Simulation summary

Task: estimate the HSE06@PBE result for a 2D form of orthorhombic TlI (4 layers).
Answer: theoretical direct gap Eg,dir 2.692 eV
As measured, bulk TlI (Cmcm) has a band gap of 2.79 eV.

Task: estimate the LDA result for WSSe (#156).
Answer: theoretical largest spacing between adjacent energy levels near the Fermi level 0.626 eV and theoretical HOMO-LUMO gap 0.626 eV
Experiment gives WSSe (P3m1) an optical gap of 1.84 eV (film, 1 layer, photoluminescence band centre).

Task: estimate the vdW-DF result for the (11-20) surface of AlCu (R-3m) (7.0 Å film).
Answer: electron work function 4.25 eV

Task: estimate the RPBE result for the (010) facet of Zr2CN (#12) (6.6 Å film).
Answer: D(E) averaged from about 0.2 eV below to about 0.2 eV above EF 0.530 states/eV per atom

Q: What does PBEsol give for the (10-10) facet of CV2 (#164) (12.4 Å film)?
A: The surface energy is 3.55 J/m^2.

Q: What does HSE06 give for Al5PAs3Sb (#160)?
A: The theoretical bandgap is 1.12 eV.

Q: What does PBEsol give for H substituting for O (H_O) in ilmenite-type NbLiO3 (#148) (1 in 24)?
A: The lattice parameter a is 5.168 Å, the c-axis lattice parameter is 14.24 Å, the average distance from the impurity site to the 4 nearest atoms is 2.211 Å and the change in average atomic volume is 0.242 %.

Q: What does HSEsol give for a 2D form of PtMnSe3S?
A: The largest single-site spin moment (m_max) is 3.642 Bohr magnetons.

Q: What does PBEsol give for Ti substituting for Re (Ti_Re) in AlRe2 (#139) (1 in 18)?
A: The lattice parameter a is 3.009 Å, the c-axis lattice parameter is 9.404 Å, the average distance from the impurity site to the 14 nearest atoms is 2.825 Å and the change in average atomic volume is 0.628 %.

Q: What does PBEsol give for a neutral Zn-site vacancy (V_Zn) in ordered Mg0.75Zn0.25O (#12) (32-atom cell, from the pure elements)?
A: The defect formation energy is 5.19 eV.

Q: What does r²SCAN give for the (001) surface of NaSb (P21/c) (11.0 Å film)?
A: The theoretical bandgap is 1.13 eV.
Experimentally, bulk NaSb (P21/c) has a band gap of 0.82 eV.

Q: What does r²SCAN give for a neutral P vacancy (next to 3 Mo and 3 Ta) in TaWMoP3 (P3m1) (24-atom cell)?
A: The average outward displacement of the defect's nearest neighbors is 0.014 Å and the max. displacement of host atoms is 0.110 Å.

Q: What does PBEsol give for the (11-20) facet of GeSi2 (#164) (7.8 Å film, hydrogen-capped)?
A: The nucleus-to-nucleus film thickness excluding hydrogen atoms is 5.855 Å and the shortest distance between non-H atoms is 2.342 Å.

Task: estimate the PBE result for ordered Zr0.5Ti0.5 (#12).
Answer: density 5.660 g/cm³, average nearest-neighbor distance ⟨dNN⟩ 2.985 Å, lattice parameter a 11.19 Å, lattice parameter b 3.124 Å, c-axis lattice parameter 5.302 Å and conventional-cell β 118.3 °

Q: What does PET-OMAD-S (machine-learned potential) give for ordered PbS0.4Se0.6 (#12)?
A: The volume is 27.3 Å³/atom.

Q: What does PBEsol give for the (11-20) facet of PbMg (#166) (5.3 Å film)?
A: The theoretical bandgap is 0.00 eV.

Task: estimate the PBE result for the (11-20) facet of InCuPI (#160) (14.5 Å film) (remark: doubtful: it includes the strain energy of another functional's geometry).
Answer: surface energy 0.34 J/m^2

Task: estimate the PBEsol result for Sn substituting for Ga (Sn_Ga) (next to 4 As) in ordered GaP0.5As0.5 (#160) (1 in 16).
Answer: lattice parameter a 3.959 Å, c-axis lattice parameter 38.71 Å, average distance from the impurity site to the 4 nearest atoms 2.601 Å and change in average atomic volume 2.571 %

Q: What does LDA give for the (010) facet of GeSi2N4 (#11) (4.5 Å film)?
A: The theoretical bandgap is 0.65 eV.

Task: estimate the PBE+D3(BJ) result for a sheet of 2H-SnS2 (P-3m1) (4 layers).
Answer: cleavage energy 0.33 J/m^2

Q: What does HSE06@PBE give for the (0001) facet of rh-In2O3 (9.6 Å film)?
A: The ionization potential is 7.55 eV.
In experiments on In2O3 (Ia-3), the ionisation energy is 8.15 eV.

Q: What does MACE-MPA-0 (machine-learned potential) give for MgZn3S3Te (Amm2)?
A: The ΔHf is -0.84 eV/atom.

Task: estimate the PBE result for the (001) facet of PdSbTe (#198) (13.3 Å film).
Answer: electron work function 4.56 eV

Q: What does PET-OMat-S (machine-learned potential) give for ordered PbS0.8Se0.2 (#12)?
A: The bulk modulus B is 49 GPa.